Simulation summary

- hcp Cd, (10$\bar{1}$0) surface, 7.6 Å slab: PBE+D3 vacuum work function 3.91 eV; vs expt.: Cd (hexagonal close packed, P63/mmc): work function 4.22 eV
- FeCo$_2$ in P$\bar{3}$m1, (0001) surface, 18.5 Å slab: PBE vacuum work function 4.99 eV
- Ba$_2$IrO$_4$ in I4/mmm, (001) surface, 13.1 Å slab: LDA vacuum work function 2.25 eV
- CoAgAs4 in P21/c, (010) surface, 9.0 Å film: PBEsol vacuum work function 4.66 eV
- FeCoNi in Imm2, (010) surface, 5.2 Å slab: LDA vacuum work function 5.10 eV
- TiPtSe$_3$Te, tellurium-site iodine in a sheet, 1 out of 6: PBE (remark: doubtful) vacuum work function 4.68 eV
- body-centered cubic K, (111) surface, 7.6 Å slab: RPBE vacuum work function 2.16 eV; vs expt.: K (Im-3m): work function 2.2 eV (approximate value, photoelectric)
- NiPd in R-3m, (11-20) surface, 6.6 Å film: PBE vacuum work function 4.35 eV
- TiSn$_2$SSe$_5$ in Cm, sheet, thickness of 2 layers: LDA (remark: doubtful) vacuum work function 5.91 eV
- C38-type MnAlGe, (100) surface, 5.8 Å slab: PBEsol vacuum work function 4.64 eV
- TaMo$_4$ in R$\bar{3}$m, (0001) surface, 9.1 Å slab: SCAN vacuum work function 4.01 eV
- AuAg in P$\bar{6}$m2, (11$\bar{2}$0) surface, 5.8 Å slab: PBEsol+D3(BJ) vacuum work function 4.67 eV
- rock-salt ZrN in Fm$\bar{3}$m, (110) surface, 6.5 Å slab: PBEsol vacuum work function 3.06 eV; vs expt.: ZrN (Fm-3m): work function 3.9 eV
- Pd in Fm$\bar{3}$m, (001) surface, 15.5 Å slab: rSCAN vacuum work function 5.18 eV; vs expt.: Pd (Fm-3m): work function 5.12 eV (given as minus the chemical potential of the bulk metal)
- face-centered cubic Rh, (111) surface, 8.7 Å slab: PBEsol vacuum work function 5.33 eV; vs expt.: work function 5.46 eV (single crystal, (111) face, recommended value from a review of measurements)
- Hf$_4$CN$_3$ in C2/m, (010) surface, 6.4 Å slab: r²SCAN vacuum work function 3.41 eV
- WTiO$_4$ in Pmma, (100) surface, 5.9 Å slab: WC vacuum work function 3.93 eV
- TiSi, (010) film, thickness ≈ 7 Å, Cu substituted for the outermost Si: AM05 (remark: doubtful) vacuum work function 3.64 eV
- ThFe$_2$CSi in Cmcm, (100) surface, 7.7 Å slab: PBEsol vacuum work function 4.12 eV
- Pt$_2$Si in I4/mmm, (100) surface, 9.8 Å slab: PBE vacuum work function 5.25 eV; vs expt.: Pt2Si (I4/mmm): work function 5.17 eV (photoemission in ultrahigh vacuum)
- BiSbTe$_3$, neutral antisite antimony on the tellurium sublattice (next to 3 Bi and 3 Sb) in a sheet, supercell size: 20 atoms: PBE vacuum work function 4.93 eV
- ScIr$_3$, (111) film, thickness ≈ 9 Å, Ti substituted for the outermost Sc: PBEsol vacuum work function 5.01 eV
- HfTa$_2$Nb$_2$C$_5$ in Cm, (010) surface, 8.9 Å slab: PBE vacuum work function 3.60 eV
- Fe3Co2, (0001) film, about 8 Å thick ({111} on the underlying cubic axes), with Pt for the outermost Co: PBE vacuum work function 4.83 eV